## RbKSe (P4_2/mmc, #131)
PET-OMAD-S+D3(BJ) (machine-learned potential) results
volume: 37.2 Å^3/atom

## Ca3Cu2Zn2P4 (P-3m1)
WC results
volume: 18.3 Å^3/atom
experiment: volume = 18.71 Å³/atom (diffraction)

## BaLaAu2Sn2 (P-3m1)
TPSS results
volume: 28.5 Å^3/atom

## CaCuNiGa2 (I-4m2)
GGA-PBEsol results
volume: 16.8 Å^3/atom